First-principles data

## Li5OI3 (P4/mmm)
PBE results
volume: 21 Å³/atom

## HfTaFe4 (P63mc)
r2SCAN results
volume: 14 Å³/atom

## Mn2Fe2AuZn (P4/nmm)
r2SCAN results
volume: 14 Å³/atom

## TiVBr6 (P42/m)
r²SCAN+U+rVV10 results
volume: 29 Å³/atom

## Tl2Hg3S4 (C2)
r²SCAN+rVV10 results
volume: 26 Å³/atom
experiment: Tl2Hg3S4 (C2/c): volume 25.07 Å³/atom (293 K, diffraction)

## CaReMnB6 (Imm2), no spin
PBE results
volume: 10 Å³/atom

## CsRb2GaO3 (C2/m)
r²SCAN+rVV10 results
volume: 21 Å³/atom

## Lu12Pd7 (Im-3)
r2SCAN results
volume: 23 Å³/atom

## double perovskite Ca2FeWO6 (P21/c)
r²SCAN+U results
volume: 12 Å³/atom

## Mo3TeS3 (R-3)
r²SCAN+rVV10 results
volume: 20 Å³/atom

## CeGaI (P-3m1)
r²SCAN+rVV10 results
volume: 31 Å³/atom

## Ti2Co (I4/mcm)
PBE results
volume: 15 Å³/atom
experiment: Ti2Co (Fd-3m): volume 12.70 Å³/atom (diffraction)